We ran the Boltzmann equation for a metal (on r2SCAN's electron-phonon coupling, with PBEsol's spin-orbit correction) on PtS [R-3m] (spin-orbit: if heavy) and found that its ρph(300 K) from r2SCAN with any SOC correction is 24.52 micro-ohm cm, its minimum eigenvalue of the electron-phonon resistivity tensor ρe-ph at 300 K is 18.59 micro-ohm cm, its resistivity anisotropy ρ_max/ρ_min is 3.63, its electronic mean free path ℓ at T = 300 K from r²SCAN, with any spin–orbit coupling correction included is 5.3 nm, its electron transport relaxation time τtr at 300 K (Drude model, r2SCAN, incl. any SOC correction) is 8.7 fs and its r2SCAN resistivity of a square wire of width 8 nm at 300 K, including any spin-orbit correction is 28.3 micro-ohm cm.
We ran DFT (r2SCAN) on Heusler Fe2TiGa and found that its calculated band gap is 0.00 eV.
We ran hybrid DFT (HSE06) on InNb3O9 [P2_1] and found that its calculated direct gap Eg^dir is 4.42 eV.
When Co5Ni3 [Cmmm] is calculated with DFT (r2SCAN), the magnetization M is 1.42 μ_B/atom.
When GeAsS [P-1] is calculated with r2SCAN+rVV10, the shear modulus G is 14 GPa and the modulus of elasticity is 36 GPa.
When Mg4TeSe2S [Pmn21] (temperature: 300) is calculated with Boltzmann equation in r2SCAN, the average κL at 300 K (BTE, r2SCAN) is 7.68 W/(m K), the minimum over directions of the lattice thermal conductivity κl at 300 K from r2SCAN Boltzmann transport is 7.07 W/(m K), the lattice thermal conductivity anisotropy ratio κ_max/κ_min at 300 K (BTE, r2SCAN) is 1.21, the mean relative phonon linewidth at 300 K (r2SCAN) is 0.9 % and the Wigner coherence term as a fraction of the total lattice thermal conductivity at 300 K (r2SCAN, Boltzmann transport) is 1.35 %.
When CaGa2S4 [Cccm] is calculated with DD-r2SCANH with spin-orbit coupling, the calculated band gap is 4.36 eV. Experiment gives CaGa2S4 (orthorhombic, Fddd) a band gap of 4.2 eV.
We ran r2SCAN+rVV10 on the (10-10) face of Pr2NCl [P6_3/mmc] and found that its work function φ is 2.71 eV.
When rock-salt CaO [Fm-3m] is calculated with Boltzmann equation in r2SCAN, the lattice thermal conductivity anisotropy ratio κ_max/κ_min at 300 K (BTE, r2SCAN) is 1.00, the minimum over directions of the lattice thermal conductivity κl at 300 K from r2SCAN Boltzmann transport is 28.28 W/(m K), the mean relative phonon linewidth at 300 K (r2SCAN) is 1.5 % and the average κL at 300 K (BTE, r2SCAN) is 28.28 W/(m K). Measurements on it find a thermal conductivity of 27 W/(m K) (300 K).
When MnAl3 [P6_3/mmc] is calculated with Meep, on r2SCAN+rVV10, the 365 nm extinction ratio as a wire-grid polarizer is 34.6 dB and the wire-grid transmission for the passed polarisation at 365 nm is 68 %.
When Nb3SiN [Cmcm] is calculated with DFT (r2SCAN), the thermal-conductivity-weighted median phonon mean free path at 300 K from r2SCAN BTE calculations is 60.3 nm and the four-phonon contribution to the total scattering rate of heat-carrying phonons at 300 K (BTE, r2SCAN) is 4.7 %.
We ran DFT (r2SCAN) on MgRuO4 [P2_1/c] and found that its shear modulus G is 80 GPa and its modulus of elasticity is 204 GPa.